MnHgF<sub>4</sub> (space group #140)
functional: DFT (r2SCAN)
maximum local spin moment: 4.640 Bohr magnetons

Cs<sub>2</sub>CuF<sub>6</sub> (space group #225), (001)-plane biaxial strain: -3%
functional: DFT-PBEsol
maximum local spin moment: 0.445 Bohr magnetons
average in-plane stress (tensile positive): -0.533 GPa

GdCu<sub>2</sub>Sn<sub>2</sub> (space group #129)
functional: PBE+U
maximum local spin moment: 6.940 Bohr magnetons

La<sub>2</sub>NiSnO<sub>6</sub> (space group #225), pressure: 10 GPa
functional: WC
maximum local spin moment: 1.507 Bohr magnetons

CsMnCl3 (space group R-3m), +3% uniaxial strain along [1-100]
functional: DFT-PBEsol
remark: not the ground state
maximum local spin moment: 4.424 Bohr magnetons
elastic strain energy: 1.977 meV per atom
applied uniaxial stress (σ > 0 for tension): 0.837 GPa

CaMnN<sub>2</sub> (space group #194), spins antiparallel between neighbouring (10-10) planes
functional: DFT (LDA)
maximum local spin moment: 2.446 Bohr magnetons

VSe2 (space group P-3m1)
functional: MS2
remark: doubtful
maximum local spin moment: 1.066 Bohr magnetons

CePd₂Si₂ (space group I4/mmm)
functional: PW91
maximum local spin moment: 0.313 Bohr magnetons
lab value: ordered moment = 0.7 μB (tetragonal ThCr2Si2 type, for Ce, neutron scattering)

YGeVO<sub>5</sub> (space group #2)
functional: PBE+U
maximum local spin moment: 1.910 Bohr magnetons

EuReBC (space group #59)
functional: PBE+U
maximum local spin moment: 6.680 Bohr magnetons

Cr<sub>2</sub>OSI<sub>2</sub> (space group #25), pressure: 3 GPa
functional: B3LYP
maximum local spin moment: 3.058 Bohr magnetons

Cs2Cr4O7 (space group Cm)
functional: DFT (r2SCAN)
maximum local spin moment: 3.040 Bohr magnetons

Li3Ni2VO6 (space group C2/m)
functional: PBE+U
maximum local spin moment: 1.730 Bohr magnetons

tetragonal PbVO<sub>3</sub>, ferromagnetic order
functional: DFT (LDA)
maximum local spin moment: 1.074 Bohr magnetons

BiFeO<sub>3</sub> (space group #161), under biaxial strain of +1.5% in the (0001) plane, other dimensions fixed
functional: LDA+U
remark: not the ground state
maximum local spin moment: 4.147 Bohr magnetons
lab value: unstrained BiFeO3 (perovskite, R3c): ordered moment = 3.7 μB (for Fe, neutron diffraction)

V<sub>7</sub>NiO<sub>12</sub>F<sub>4</sub> (space group #8)
functional: DFT (r2SCAN)
maximum local spin moment: 1.800 Bohr magnetons